Calculated properties

With HSE06 hybrid DFT, we obtain for wurtzite Si0.5Ge0.5 (P63mc) a calculated Eg of 0.97 eV. In experiments on Si0.5Ge0.5 (alloy, amorphous), the optical gap is 1.45 eV (film, hydrogenated a-Si,Ge:H, about 50 at.% Ge, glow discharge, Tauc plot). Calculations on chalcopyrite ZnSiAs2 with r2SCAN meta-GGA yield a calculated Eg of 1.43 eV. When it is measured, the band gap is 1.74 eV (chalcopyrite, 300 K). Calculations on Cd2Hg2SeS2Te (Pm) (+2% uniaxial strain along [010], other dimensions held) with Hartree-Fock yield a calculated Eg of 6.07 eV. Calculations on Be2Ru (P63/mmc) with HSE06 hybrid DFT yield a calculated Eg of 0.00 eV. In the lab, Be2Ru (phase not stated) shows a band gap of 0 eV (a metal, no gap). With HSE06 hybrid DFT, we obtain for InGa4AlSb6 (P3m1) a calculated Eg of 0.54 eV. Calculations on In2GaAlSb3P (Cm) with WC yield a calculated Eg of 0.00 eV. Calculations on TiZn3 (P63/mmc) with TPSS yield a calculated Eg of 0.00 eV. Calculations on Ga3Al5As8 (R3m) (on the lattice of Ga3Al5P8) with r2SCAN0+SOC yield a calculated Eg of 2.57 eV. With r2SCAN meta-GGA, we obtain for Ti2MnFeRu4 (I4/mmm) a calculated Eg of 0.00 eV. Calculations on InAlP2 (R3m) (+2% biaxial strain in the (11-20) plane) with M11 yield a calculated Eg of 6.64 eV. In experiments on Al0.5In0.5P (alloy, F-43m), the smallest direct gap is 2.69 eV (film, 5 K). With HSE06 hybrid DFT, we obtain for Ag2ZnSiO4 (Pc) (under uniaxial strain of +0.5% in the [001] direction) a calculated Eg of 2.23 eV. With PBEsol+D3(BJ), we obtain for Rb2Li2CaZnSe4 (C222) (shear strain of +3.38% between the [010] and [001] directions) a calculated Eg of 2.18 eV. With AM05, we obtain for Cd2BeSSe2 (P3m1) a calculated Eg of 0.95 eV. Calculations on Pb3HgS3Te (Pmm2) with HSE06 hybrid DFT yield a calculated Eg of 0.34 eV. With HISS, we obtain for VTiTaC3 (C2) a calculated Eg of 0.00 eV. Calculations on BaPt2Zn3 (P6/mmm) with HSE06 hybrid DFT yield a calculated Eg of 0.00 eV. Calculations on TiRu6Rh (Fm-3m) with PBEsol+SOC yield a calculated Eg of 0.00 eV. Calculations on VW3 (Immm) with r2SCAN+D3(BJ) yield a calculated Eg of 0.00 eV. Calculations on NaRhS2 (P-3m1) (+1% uniaxial strain along [11-20]) with r2SCAN+D3(BJ)-ATM yield a calculated Eg of 1.20 eV. With HSE06 hybrid DFT, we obtain for HgPbS2 (Cm) a calculated Eg of 1.73 eV. Calculations on ZnInAsSe (R3m) with WC (remark: doubtful: the gap is so narrow that the bands may be crossed or inverted) yield a calculated Eg of 0.13 eV. Calculations on DyRuAsO (P4/nmm) (same cell size and shape as LaRuAsO) with DFT (PBEsol) yield a calculated Eg of 0.00 eV. With HSE06 hybrid DFT, we obtain for Zr2LiS4 (P2/m) (same cell size and shape as Zr2InS4) a calculated Eg of 0.00 eV. Calculations on InGa4NAs4 (R3m) with B1WC yield a calculated Eg of 0.00 eV.